Simulation summary

TiFeCo3Au [R3m] by MACE-MPA-0 (machine-learned potential) -> volume 12.9 Å³/atom
FeMn4 [I4/m], at 12 GPa by PET-OMat-S (machine-learned potential) -> volume 10.3 Å³/atom
Rh4Zn3Al [I4/mmm] by HSE06 -> volume 13.3 Å³/atom
18R-ZnS by SevenNet-0 (machine-learned potential) -> volume 20.3 Å³/atom; vs measured: ZnS (P63mc): volume 19.81 Å³/atom (diffraction)
TiTaNbAl [F-43m] by PBEsol -> volume 16.7 Å³/atom
Pd3Ag [I4/mmm] by vdW-DF3-opt2 -> volume 15.4 Å³/atom
Al4NP3 [P3m1] by r2SCAN+rVV10 -> volume 17.7 Å³/atom
Al2BiAsTe4 [P2/m] by PET-OMAD-S (machine-learned potential) -> volume 26.4 Å³/atom
PbZnSn2Sb4 [I-4], at 4.5 GPa by GAM -> volume 35.1 Å³/atom
Co3NiTe8 [R-3] by PET-OMat-S (machine-learned potential) -> volume 21.3 Å³/atom
CaMgCd2O4 [Cmmm] by r2SCAN -> volume 12.3 Å³/atom
AlTe [R3m], at 6 GPa by rev-vdW-DF2 -> volume 27.0 Å³/atom
ordered PbSe0.5S0.5 [C2/m] by PET-OMAD-S (machine-learned potential) -> volume 27.0 Å³/atom
Rb2AgRhH6 [P-3m1] by r2SCAN -> volume 16.4 Å³/atom
Fe5Ir [C2/m] by HSE06 -> volume 12.8 Å³/atom
CaYS2 [P4/mmm] by PBEsol -> volume 21.0 Å³/atom